First-principles data

* orthorhombic Cu<sub>2</sub>CdGeS<sub>4</sub>: HSE06 calculated smallest direct gap 1.788 eV [measured: band gap = 2.05 eV (orthorhombic wurtzite-like, quoted from earlier experiment)]
* InAl<sub>5</sub>AsSb<sub>5</sub> (space group No. 156): OFR2 calculated smallest direct gap 0.709 eV
* brookite TiO<sub>2</sub>, -0.75% uniaxial strain parallel to [100]: B3PW91 calculated smallest direct gap 4.074 eV [measured: unstrained TiO2 (brookite, Pbca): band gap = 3.14 eV]
* Ag2InF5 (space group Cmcm): HSE06 calculated smallest direct gap 3.012 eV
* K<sub>6</sub>H<sub>2</sub>ClF<sub>3</sub> (space group No. 8): PBEsol calculated smallest direct gap 3.522 eV
* Sn4AtI7 (space group Cm): HSE06 calculated smallest direct gap 2.227 eV, hole mass (harmonic mean over directions) 0.779 m_e
* lithium scandium bismuth oxide LiSc<sub>2</sub>BiO<sub>6</sub> (space group No. 146), (0001) in-plane biaxial strain of -1.5%: PBEsol calculated smallest direct gap 2.339 eV
* YbSbO<sub>4</sub> (space group No. 141): r2SCAN (remark: 4f levels left out) calculated smallest direct gap 2.994 eV
* HfTiMo2O10 (space group P-1), +2.4% uniaxial strain along [001]: r²SCAN+rVV10 calculated smallest direct gap 2.625 eV
* indium gallium sulfide InGaS<sub>3</sub> (space group No. 169): HSE12s calculated smallest direct gap 3.338 eV [measured: band gap = 2.73 eV (imaging spectroscopic ellipsometry)]
* rhombohedral BaBiO<sub>3</sub>, -2% uniaxial strain parallel to [0001]: r²SCAN+D4 calculated smallest direct gap 1.511 eV
* LiLuNiPb intermetallic (space group No. 216), (001) in-plane biaxial strain of +1%: MS2 (remark: doubtful: the k-points may have missed a band edge, or a crossing of bands) calculated smallest direct gap 0.946 eV
* Sr<sub>2</sub>BiSbO<sub>6</sub> (space group No. 148), cell parameters taken from Ca<sub>2</sub>BiSbO<sub>6</sub>: r2SCAN calculated smallest direct gap 3.546 eV
* SiSn (space group P63mc): r2SCAN calculated smallest direct gap 0.447 eV
* lithium aluminum oxide LiAlO<sub>2</sub> (space group No. 194), at a pressure of 12 GPa: r2SCAN calculated smallest direct gap 4.967 eV
* Sr2PbO4 (space group I4/mmm): LDA calculated smallest direct gap 1.740 eV [measured: Sr2PbO4 (Pbam): optical gap = 1.75 eV (roughly, at room temperature, by diffuse reflectance, on a powder)]
* strontium bismuth sulfide SrBi<sub>2</sub>S<sub>4</sub> (space group No. 63): MS-B86bl calculated smallest direct gap 1.162 eV
* lanthanum sodium bismuth sulfide LaNa<sub>2</sub>BiS<sub>4</sub> (space group No. 2): HSE06 calculated smallest direct gap 3.401 eV
* C40 CrSi<sub>2</sub>: LC-ωPBE calculated smallest direct gap 6.157 eV [measured: smallest direct gap = 0.67 eV (optical absorption)]
* C<sub>10</sub>H<sub>6</sub>O<sub>6</sub> (space group No. 15), at a pressure of 6 GPa: r²SCAN+rVV10 calculated smallest direct gap 2.147 eV
* C<sub>2</sub>H<sub>6</sub>Br<sub>5</sub>SeTa (space group No. 36), at a pressure of 4 GPa: vdW-DF-cx calculated smallest direct gap 1.687 eV
* Pb<sub>5</sub>ZnS<sub>3</sub>Te<sub>3</sub> (space group No. 156), cell parameters taken from Pb<sub>5</sub>CdS<sub>3</sub>Te<sub>3</sub>: HSE06 calculated smallest direct gap 1.307 eV, median energy of the optical transitions 3.067 eV
* ordered AlAs<sub>0.375</sub>Sb<sub>0.625</sub> (space group No. 160), at a pressure of 8 GPa: HSE06 calculated smallest direct gap 1.348 eV
* LiNbFeSn intermetallic (space group No. 216): WC calculated smallest direct gap 1.242 eV
* B<sub>3</sub>N<sub>2</sub>As (space group No. 155), -2.25% biaxial strain parallel to (0001), zero out-of-plane strain: HSE06 calculated smallest direct gap 2.384 eV
* SiClF<sub>3</sub> (space group No. 36), at a pressure of 4 GPa: r²SCAN+rVV10 calculated smallest direct gap 7.194 eV
* Zn<sub>3</sub>STe<sub>2</sub> (space group No. 21), (001) in-plane biaxial strain of -2.25%: HSE06 calculated smallest direct gap 1.223 eV, energy relative to the unstrained cell 8.104 meV/atom, mean in-plane stress, positive in tension -2.408 GPa
* lead tin zinc selenide PbSnZnSe<sub>3</sub> (space group No. 156): PBEsol calculated smallest direct gap 1.300 eV
* GeS<sub>2</sub> (space group No. 137), +2% uniaxial strain parallel to [001]: TASK calculated smallest direct gap 2.569 eV
* TiGeO4 (space group Cmmm): PBE0 calculated smallest direct gap 3.510 eV
* Li<sub>5</sub>NI<sub>2</sub> (space group No. 71): PBEsol+D3(BJ) calculated smallest direct gap 2.454 eV
* ThOF<sub>2</sub> (space group No. 59): SCAN calculated smallest direct gap 5.077 eV